| Formula | Case | Theory | Result | observed |
|---|---|---|---|---|
| L12 NbRh3 | -3% equibiaxial strain in (110) | r2SCAN meta-GGA | minimum optical phonon frequency ω_min at the Γ point (imaginary modes negative) 135.8 cm⁻¹ | - |
| CdGeP2 chalcopyrite | - | r2SCAN meta-GGA | calculated bandgap 1.24 eV | band gap 1.8 eV |